Calculated properties

LDA gives orthorhombic Ge<sub>3</sub>Si (Pmn2<sub>1</sub>, No. 31) a mean atomic volume of 21.2 A^3/atom.

PW91 predicts that hexagonal BiK<sub>3</sub> (P6<sub>3</sub>/mmc, No. 194) has a mean atomic volume of 45.7 A^3/atom. When BiK3 (P63/mmc) is measured, the volume is 45.17 Å³/atom (diffraction).

PET-OMAD-S+D3(BJ) (machine-learned potential) predicts that trigonal Hf<sub>2</sub>S<sub>3</sub>Se (P3m1, No. 156) (pressurized to 2 GPa) has a mean atomic volume of 20.0 A^3/atom.

MACE-MPA-0 (machine-learned potential) predicts that Sr2GeMnO6 (P-3m1) (at 1.5 GPa) (remark: not the ground state) has a mean atomic volume of 12.8 A^3/atom.

GGA-PBE gives tetragonal TiHfSr<sub>2</sub>O<sub>6</sub> (I4/m, No. 87) a mean atomic volume of 13.1 A^3/atom.

LDA gives monoclinic SnVS<sub>4</sub> (P2/m, No. 10) a mean atomic volume of 18.7 A^3/atom.

PET-OMAD-S+D3(BJ) (machine-learned potential) gives rhombohedral AlScO<sub>3</sub> (R32, No. 155) (-2% [0001] uniaxial strain) a mean atomic volume of 9.8 A^3/atom. As measured, unstrained AlScO3 (Pnma) has a volume of 9.30 Å³/atom (283 K, diffraction).

r²SCAN predicts that cubic SnCr<sub>2</sub>V (Fm-3m, No. 225) (remark: doubtful) has a mean atomic volume of 15.1 A^3/atom.

EAM (force field) gives orthorhombic WTa (Cmmm, No. 65) (-1.5% [001] uniaxial strain) a mean atomic volume of 16.7 A^3/atom.

GGA-PBE predicts that tetragonal ZrS (P4/nmm, No. 129) (+1% (100) biaxial strain) has a mean atomic volume of 18.2 A^3/atom. As measured, unstrained ZrS (P4/nmm) has a volume of 19.88 Å³/atom (diffraction).

optB88-vdW predicts that monoclinic ZrHf<sub>2</sub>Se<sub>5</sub>Te (Cm, No. 8) (-3% (100) biaxial strain) has a mean atomic volume of 26.0 A^3/atom.

PET-OMAD-S (machine-learned potential) predicts that tetragonal W<sub>2</sub>NbGe<sub>3</sub>Si<sub>3</sub> (I4mm, No. 107) (+2% (100) biaxial strain) has a mean atomic volume of 14.8 A^3/atom.